Simulation summary

Compound; Space group; Theory; Result; observed
KZn4As2P; P4/mmm, #123; r2SCAN shifted to the HSE06 gap; "refractive index extrapolated to infinite wavelength 3.13; ε_∞ 9.78; optical constant n at 589 nm 3.61; optical birefringence (λ → ∞) 0.082; refractive-index anisotropy at 589 nm 0.079; direct absorption onset at α = 1 μm⁻¹ 1.89 eV"; -
Ca2VH6; Fm-3m, #225; r2SCAN shifted to the HSE06 gap; "refractive index extrapolated to infinite wavelength 2.04; ε_∞ 4.15; optical constant n at 589 nm 2.12; V-number 15; direct absorption onset at α = 1 μm⁻¹ 3.32 eV; computed absorption edge offset above E_g 0.31 eV"; -
NaGd(SO4)2; P2_1/m, #11; r2SCAN shifted to the HSE06 gap; "refractive index extrapolated to infinite wavelength 1.59; ε_∞ 2.51; optical constant n at 589 nm 1.59; optical birefringence (λ → ∞) 0.048; refractive-index anisotropy at 589 nm 0.050; V-number 96"; -
gadolinium oxyselenide (Gd2O2Se); P-3m1, #164; r2SCAN shifted to the HSE06 gap; "refractive index extrapolated to infinite wavelength 2.27; ε_∞ 5.14; optical constant n at 589 nm 2.34; optical birefringence (λ → ∞) 0.042; refractive-index anisotropy at 589 nm 0.045; V-number 23"; -
NaCu3TiSe4; P-43m; r2SCAN shifted to the HSE06 gap; "refractive index extrapolated to infinite wavelength 2.51; ε_∞ 6.30; optical constant n at 589 nm 2.77; direct absorption onset at α = 1 μm⁻¹ 2.86 eV; computed absorption edge offset above E_g 0.48 eV; direct absorption onset at α = 10 μm⁻¹ 2.95 eV"; -
YBiO4; I4_1/a, #88; r2SCAN shifted to the HSE06 gap; "refractive index extrapolated to infinite wavelength 2.24; ε_∞ 5.01; optical constant n at 589 nm 2.40; optical birefringence (λ → ∞) 0.096; refractive-index anisotropy at 589 nm 0.106; direct absorption onset at α = 1 μm⁻¹ 2.54 eV"; -
Rb2NaAl6F21; C2, #5; r2SCAN shifted to the HSE06 gap; "refractive index extrapolated to infinite wavelength 1.36; ε_∞ 1.85; optical constant n at 589 nm 1.36; optical birefringence (λ → ∞) 0.004; refractive-index anisotropy at 589 nm 0.004; V-number 140"; -
NaMnInCl4; P2_1/m, #11; r2SCAN+U+rVV10 shifted to the HSE06 gap; "refractive index extrapolated to infinite wavelength 1.84; ε_∞ 3.40; optical constant n at 589 nm 1.90; optical birefringence (λ → ∞) 0.073; refractive-index anisotropy at 589 nm 0.082; V-number 22"; -
Sn6SiO8; F-43m, #216; r2SCAN shifted to the HSE06 gap; "refractive index extrapolated to infinite wavelength 2.23; ε_∞ 4.96; optical constant n at 589 nm 2.38; direct absorption onset at α = 1 μm⁻¹ 2.76 eV; computed absorption edge offset above E_g 0.56 eV; direct absorption onset at α = 10 μm⁻¹ 3.66 eV"; -
KLaPuBr6; P-31c, #163; r2SCAN+rVV10 shifted to the HSE06 gap; "refractive index extrapolated to infinite wavelength 1.94; ε_∞ 3.77; optical constant n at 589 nm 1.85; optical birefringence (λ → ∞) 0.228; refractive-index anisotropy at 589 nm 0.137; direct absorption onset at α = 1 μm⁻¹ 1.54 eV"; -
InGa3N4; P3m1, #156; r2SCAN shifted to the HSE06 gap; "refractive index extrapolated to infinite wavelength 2.34; ε_∞ 5.49; optical constant n at 589 nm 2.52; optical birefringence (λ → ∞) 0.059; refractive-index anisotropy at 589 nm 0.090; direct absorption onset at α = 1 μm⁻¹ 1.91 eV"; -
RbCdRuCl6; C2, #5; r2SCAN+rVV10 shifted to the HSE06 gap; "refractive index extrapolated to infinite wavelength 1.81; ε_∞ 3.29; optical constant n at 589 nm 2.04; optical birefringence (λ → ∞) 0.071; refractive-index anisotropy at 589 nm 0.346; direct absorption onset at α = 1 μm⁻¹ 2.09 eV"; -
barium calcium carbonate (BaCa(CO3)2); C2/c, #15; r2SCAN shifted to the HSE06 gap; "refractive index extrapolated to infinite wavelength 1.65; ε_∞ 2.71; optical constant n at 589 nm 1.66; optical birefringence (λ → ∞) 0.157; refractive-index anisotropy at 589 nm 0.164; V-number 66"; BaCa(CO3)2 (alstonite): refractive index 1.526 (single crystal, at 589 nm, least principal value, natural, 4.25 wt% SrO)
Sr2Ga2SiO7; P2_1, #4; r2SCAN shifted to the HSE06 gap; "refractive index extrapolated to infinite wavelength 1.70; ε_∞ 2.87; optical constant n at 589 nm 1.71; optical birefringence (λ → ∞) 0.020; refractive-index anisotropy at 589 nm 0.021; V-number 54"; -
C8H16BrCoN4O5; P2_1/m, #11; r2SCAN+rVV10 shifted to the HSE06 gap; "refractive index extrapolated to infinite wavelength 1.77; ε_∞ 3.14; optical constant n at 589 nm 1.83; optical birefringence (λ → ∞) 0.280; refractive-index anisotropy at 589 nm 0.334; V-number 18"; -
RbLuSe4; P4/nbm, #125; r2SCAN+rVV10 shifted to the HSE06 gap; "refractive index extrapolated to infinite wavelength 2.62; ε_∞ 6.87; optical constant n at 589 nm 2.91; optical birefringence (λ → ∞) 0.589; refractive-index anisotropy at 589 nm 0.829; direct absorption onset at α = 1 μm⁻¹ 2.48 eV"; -
Rb6GeBr8; R-3; r2SCAN+rVV10 shifted to the HSE06 gap; "refractive index extrapolated to infinite wavelength 1.77; ε_∞ 3.13; optical constant n at 589 nm 1.82; optical birefringence (λ → ∞) 0.002; refractive-index anisotropy at 589 nm 0.003; V-number 21"; -
Rb2LaNpS4; P2/m, #10; r2SCAN+rVV10 shifted to the HSE06 gap; "refractive index extrapolated to infinite wavelength 2.21; ε_∞ 4.88; optical constant n at 589 nm 2.55; optical birefringence (λ → ∞) 0.220; refractive-index anisotropy at 589 nm 0.660; direct absorption onset at α = 1 μm⁻¹ 2.05 eV"; -
indium sesquitelluride (In2Te3); C2/m, #12; r2SCAN+rVV10 shifted to the HSE06 gap; "refractive index extrapolated to infinite wavelength 3.10; ε_∞ 9.62; optical constant n at 589 nm 3.90; optical birefringence (λ → ∞) 0.373; refractive-index anisotropy at 589 nm 0.857; direct absorption onset at α = 1 μm⁻¹ 1.51 eV"; -
Cs4AuH2Cl; P2/m, #10; r2SCAN+rVV10 shifted to the HSE06 gap; "refractive index extrapolated to infinite wavelength 1.82; ε_∞ 3.30; optical constant n at 589 nm 1.90; optical birefringence (λ → ∞) 0.016; refractive-index anisotropy at 589 nm 0.029; V-number 11"; -
Rb4KNp3O12; Im-3m; r2SCAN shifted to the HSE06 gap; "refractive index extrapolated to infinite wavelength 1.95; ε_∞ 3.81; optical constant n at 589 nm 2.01; V-number 22; direct absorption onset at α = 1 μm⁻¹ 3.98 eV; computed absorption edge offset above E_g 1.12 eV"; -
Sr5V2N6; C2/c, #15; r2SCAN shifted to the HSE06 gap; "refractive index extrapolated to infinite wavelength 2.70; ε_∞ 7.28; optical constant n at 589 nm 2.21; optical birefringence (λ → ∞) 0.306; refractive-index anisotropy at 589 nm 0.350; direct absorption onset at α = 1 μm⁻¹ 1.31 eV"; -
vacancy-ordered double perovskite rubidium hexabromostannate(IV); -; r2SCAN+rVV10 shifted to the HSE06 gap; "refractive index extrapolated to infinite wavelength 1.88; ε_∞ 3.55; optical constant n at 589 nm 1.96; direct absorption onset at α = 1 μm⁻¹ 2.76 eV; computed absorption edge offset above E_g 0.53 eV; direct absorption onset at α = 10 μm⁻¹ 3.67 eV"; -
8H-carborundum; P6_3mc, #186; r2SCAN shifted to the HSE06 gap; "refractive index extrapolated to infinite wavelength 2.50; ε_∞ 6.23; optical constant n at 589 nm 2.57; optical birefringence (λ → ∞) 0.027; refractive-index anisotropy at 589 nm 0.033; V-number 31"; "SiC (8-layer polytype, P63mc): size of the birefringence 0.0377 (doped, at 584 nm, interference fringes in a prism); SiC (phase not stated): electronic permittivity 6.7 (approximate); SiC (wurtzite, P63mc): refractive index 2.648 (at 589.5 nm)"
CsCaH2F; P4/mmm, #123; r2SCAN shifted to the HSE06 gap; "refractive index extrapolated to infinite wavelength 1.68; ε_∞ 2.82; optical constant n at 589 nm 1.71; optical birefringence (λ → ∞) 0.005; refractive-index anisotropy at 589 nm 0.007; V-number 29"; -
Y2HgOsO8; Cmmm; r2SCAN shifted to the HSE06 gap; "refractive index extrapolated to infinite wavelength 2.82; ε_∞ 7.97; optical constant n at 589 nm 3.48; optical birefringence (λ → ∞) 0.682; refractive-index anisotropy at 589 nm 1.190; direct absorption onset at α = 1 μm⁻¹ 1.50 eV"; -
CsNiNbO2F4; C2, #5; r2SCAN+U shifted to the HSE06 gap; "refractive index extrapolated to infinite wavelength 1.71; ε_∞ 2.94; optical constant n at 589 nm 1.74; optical birefringence (λ → ∞) 0.141; refractive-index anisotropy at 589 nm 0.162; V-number 33"; -
C14H23NO2; P-1; r2SCAN+rVV10 shifted to the HSE06 gap; "refractive index extrapolated to infinite wavelength 1.65; ε_∞ 2.73; optical constant n at 589 nm 1.67; optical birefringence (λ → ∞) 0.073; refractive-index anisotropy at 589 nm 0.079; V-number 63"; -
La2ZnS4; P2_1/m, #11; r2SCAN shifted to the HSE06 gap; "refractive index extrapolated to infinite wavelength 2.54; ε_∞ 6.44; optical constant n at 589 nm 2.72; optical birefringence (λ → ∞) 0.156; refractive-index anisotropy at 589 nm 0.153; direct absorption onset at α = 1 μm⁻¹ 2.87 eV"; -
CsP4N7; Pnma, #62; r2SCAN shifted to the HSE06 gap; "refractive index extrapolated to infinite wavelength 1.99; ε_∞ 3.95; optical constant n at 589 nm 2.02; optical birefringence (λ → ∞) 0.039; refractive-index anisotropy at 589 nm 0.042; V-number 46"; -
BaLaZnRuO6; P1; r2SCAN shifted to the HSE06 gap; "refractive index extrapolated to infinite wavelength 2.38; ε_∞ 5.65; optical constant n at 589 nm 2.53; optical birefringence (λ → ∞) 0.022; refractive-index anisotropy at 589 nm 0.041; direct absorption onset at α = 1 μm⁻¹ 2.77 eV"; -
emplectite BiCuS2; -; r2SCAN+rVV10 shifted to the HSE06 gap; "refractive index extrapolated to infinite wavelength 3.42; ε_∞ 11.7; optical constant n at 589 nm 4.55; optical birefringence (λ → ∞) 0.073; refractive-index anisotropy at 589 nm 0.734; direct absorption onset at α = 1 μm⁻¹ 1.68 eV"; -